DFT results

Q: What does HSE06+D3(BJ)-ATM give for ordered Hf0.5Zr0.5O2 (I-4m2, no. 119) (+1.5% [110]/[001] shear strain)?
A: The calculated direct band gap is 5.943 eV.

Task: estimate the r2SCANh result for TiO2 (P42/nmc).
Answer: calculated direct band gap 3.781 eV
In experiments on TiO2 (anatase, I41/amd), the smallest direct gap is 3.98 eV (experiment quoted from earlier work).

Q: What does HSE06@PBE give for MgZn2O3 (Cm, no. 8) (ε_biax = +1% in the (010) plane)?
A: The calculated direct band gap is 3.074 eV.
As measured, MgZn2O3 (alloy, P63mc) has a band gap of 3.99 eV (film, optical transmission).

Q: What does HSE06@PBE give for InGaO3 (Cm, no. 8) (uniaxially strained by -0.8% along [001])?
A: The calculated direct band gap is 2.937 eV.
Experimentally, unstrained InGaO3 (β-Ga2O3 type, C2/m) has a band gap of 3.3 eV (approximate).

Task: estimate the HSE result for stannite Cu2ZnGeSe4 (I-42m).
Answer: calculated direct band gap 0.788 eV
Measurements on Cu2ZnGeSe4 (I-4) find a band gap of 1.38 eV (powder, diffuse reflectance).

Task: estimate the GLLB-SC result for Ti3Pt3Ge2Si (P3m1) (+0.5% biaxial strain in the (0001) plane).
Answer: calculated direct band gap 1.915 eV

Task: estimate the PBE+D3(BJ) result for Ca2PbSnF8 (P4mm, no. 99).
Answer: calculated direct band gap 3.338 eV

Q: What does PBE0 give for In3P2Sb (I-4m2, no. 119)?
A: The calculated direct band gap is 1.185 eV.

Q: What does r²SCAN give for Cd3ZnS2Se2 (Pm, no. 6) (uniaxially strained by +1.5% along [010])?
A: The calculated direct band gap is 1.089 eV.

Q: What does GLLB-SC give for CdZnSSe (P3m1, no. 156) (ε_biax = -1% in the (0001) plane)?
A: The calculated direct band gap is 2.122 eV.
Experimentally, Cd0.5Zn0.5S0.5Se0.5 (wurtzite, P63mc) has a band gap of 2.45 eV (film, 300 K, optical transmission).

Q: What does GGA-PBE give for ordered Hf0.5Ti0.5O2 (P2_1/m, no. 11)?
A: The calculated direct band gap is 2.769 eV.

Task: estimate the PBE0@PBE result for defect chalcopyrite CdAl2Te4 (uniaxially strained by -2% along [100]).
Answer: calculated direct band gap 2.967 eV